Simulation summary

WC run on CsCl-type CoSi, spins ferromagnetic finished: DOS near E_F (about ±0.4 eV) = 0.683 states/eV per atom, spin polarisation of the electronic states near the Fermi level = -39.14 %, max. atomic spin moment m_s = 0.537 Bohr magnetons
DFT-PBEsol run on Mn2Fe4CoNi5 (Pmm2) finished: net magnetic moment μ = 1.2 Bohr magnetons per atom
DFT-r2SCAN run on K2NiF4-type La2NiO4, +2% biaxial strain in the (001) plane finished: cell volume per atom = 14 Å^3/atom; vs experiment: unstrained La2NiO4 (I4/mmm): volume 13.52 Å³/atom (diffraction)
r²SCAN+D3(BJ) run on CH3F2NOS (P-1), at 2 GPa finished: lowest optical phonon frequency at Γ (imaginary shown as negative) = 42.43 cm^-1
DFT-PBEsol run on RuCo (Pmma) (remark: without LO-TO splitting) finished: highest Γ-point phonon frequency = 279 cm^-1
DFT-r2SCAN run on MgPd2Ag (Fm-3m) finished: DOS near E_F (about ±0.2 eV) = 0.193 states/eV per atom, VRH shear modulus G = 27.29 GPa, Hill-averaged Young's modulus = 76.24 GPa, energy difference ΔE with respect to the P4/mmm phase = 6.80 meV/atom, ν_H = 0.397
DFT (LDA) run on B19 MoRh (Pmma), +2.4% uniaxial strain along [100] finished: DOS near E_F (about ±0.2 eV) = 0.784 states/eV per atom, average band velocity magnitude at E_F = 5.177 10⁵ m/s
MGGAC run on TiZrAl4 (F-43m, no. 216) finished: R at 589 nm = 55.30 %, n(589 nm) = 3.756, k (589 nm) = 3.315, n(193 nm) = 1.450, k (193 nm) = 2.993
DFT-HSE06 run on CsAsCl6 (F-43m, no. 216), on the lattice of CsVCl6 finished: ν_H = 0.353, aggregate compressional wave velocity V_P = 1.769 km/s, v_t (polycrystal) = 0.844 km/s, elastic-constant Debye temperature T_D = 85.95 K
DFT (LDA) run on Cu7Ag (Fm-3m, no. 225), on the lattice of Pd7Ag (remark: doubtful) finished: elastic-constant Debye temperature T_D = 253.8 K
MS-PBEl run on ScRh4Ga3 (Pmmm) finished: DOS near E_F (about ±0.2 eV) = 0.308 states/eV per atom
optB88-vdW run on Pb3Cd2S5 (I4/mmm) finished: theoretical E_g (direct) = 0.755 eV
DFT-r2SCAN run on IrNiAg2Al6 (Amm2, no. 38) finished: heat of formation = -0.3 eV/atom
MACE-MPA-0 (machine-learned potential) run on MgHg2S3 (Cc, no. 9), -2.4% uniaxial strain along [010] finished: strain energy per atom = 2.259 meV/atom, σ (uniaxial, tension positive) = -1.165 GPa
TM run on cubic perovskite TlNiF3 (Pm-3m, no. 221) (remark: not the ground state) finished: heat of formation = -1.9 eV/atom
TM run on In4P (P-3m1, no. 164) finished: cell volume per atom = 24 Å^3/atom
DFT-PBEsol run on Rb2CsYF6 (Fm-3m, no. 225) (remark: doubtful: two programs disagree under PBEsol) finished: median optical transition energy = 13.21 eV
DFT-r2SCAN run on AlGeTaO6 (P4_2nm, no. 102) finished: CBM effective mass = 0.75 m0
DFT-HSE06 run on Ru4Co2NiAl7 (C2/m) (remark: doubtful: it includes the strain energy of another functional's geometry) finished: heat of formation = -0.8 eV/atom
MACE-MPA-0 (machine-learned potential) run on MgLa2PbO6 (R-3, no. 148) (remark: without LO-TO splitting) finished: highest Γ-point phonon frequency = 588 cm^-1
PET-OMat-S (machine-learned potential) run on Co5RuAl6 (Cmmm) finished: cell volume per atom = 12 Å^3/atom
DFT-PBEsol run on ErIrSi3 (I4mm), -1.6% uniaxial strain along [001] finished: net magnetic moment μ = 0.5 Bohr magnetons per atom
r²SCAN+D3(BJ)-ATM run on Ca2Sb2O7 (P2_1, no. 4) finished: CBM effective mass = 0.56 m0
DFT-r2SCAN run on MgZn3Se2Te2 (Cmmm, no. 65) finished: DOS near E_F (about ±0.2 eV) = 0.258 states/eV per atom
HISS run on MgZn3Se4 (P-43m), on the lattice of MgZn3Po4 finished: theoretical energy gap = 1.7 eV
MACE-MPA-0 (machine-learned potential) run on Co2IrAl4 (R-3m, no. 166) finished: K_0 = 163 GPa
PET-MAD-S 1.6 (machine-learned potential) run on Sc3InAlN5 (R3m), -0.75% biaxial strain in the (10-10) plane finished: cell volume per atom = 11 Å^3/atom
MACE-MPA-0 (machine-learned potential) run on CaNi2AlAs (I-4m2, no. 119) finished: K_0 = 78 GPa
LAK run on infinite-layer LaNiO2, at 10 GPa finished: net magnetic moment μ = 0.2 Bohr magnetons per atom
r²SCAN+D3(BJ)-ATM run on C4H12F4O2Se2Sn2 (P-1, no. 2), -2.4% uniaxial strain along [100] finished: cell volume per atom = 12 Å^3/atom
OFR2 run on Ba2Cu2BiSbF2 (P4mm, no. 99) (remark: doubtful: it includes the strain energy of another functional's geometry) finished: heat of formation = -1.7 eV/atom
SevenNet-0 (machine-learned potential) run on Rh3Mg2In (P4/mmm, no. 123) finished: cell volume per atom = 16 Å^3/atom